Ta₃Co₂Mo₄ (P3̄m1)
functional: DFT-r2SCAN
formation energy: 0.15 eV/atom

B20 RhGe (P213)
functional: DFT-r2SCAN
formation energy: -0.49 eV/atom
measured: RhGe (Pnma): formation enthalpy -110 kJ/mol (by direct synthesis calorimetry)

Pt₅GaAs (P4/mmm)
functional: DFT-PBEsol
formation energy: -0.36 eV/atom

Pd2Pb (P63/mmc)
functional: DFT-r2SCAN
formation energy: -0.24 eV/atom

RuCo₂NiAl₂ (P3m1)
functional: DFT-PBEsol
formation energy: -0.33 eV/atom

Co₃Si₂ (P4/mmm)
functional: DFT-PBEsol
formation energy: -0.44 eV/atom

Ti₃Ni₅Al₂ (P4/mmm)
functional: SevenNet-0 (machine-learned potential)
formation energy: -0.53 eV/atom

Ba₃V₂O₇ (I4/mmm)
functional: DFT-r2SCAN
formation energy: -3.01 eV/atom

TiCo₂Al₅ (I4/mmm)
functional: DFT-HSE06
formation energy: -0.44 eV/atom

Ti₃VC₄ (Cmmm)
functional: DFT-HSE06
remark: doubtful: it includes the strain energy of another functional's geometry
formation energy: -0.91 eV/atom

Ni₂CuGa (P4/mmm)
functional: WC
formation energy: -0.27 eV/atom

Cd₅ZnSSe₅ (P3m1)
functional: DFT-PBEsol
formation energy: -0.57 eV/atom

Ge₂Si (I4/mmm), I4/mmm symmetry prior to optimization
functional: DFT-PBEsol
formation energy: 0.33 eV/atom

Mg₂Zn₂S₃Se (R3m)
functional: DFT-HSE06
formation energy: -1.22 eV/atom

Fe3Pt (Immm)
functional: RPA@PBEsol
remark: doubtful: it includes the strain energy of another functional's geometry
formation energy: -0.15 eV/atom

Mn₂Al₂Si (P3̄m1)
functional: RPA@PBEsol
remark: doubtful: it includes the strain energy of another functional's geometry
formation energy: -0.22 eV/atom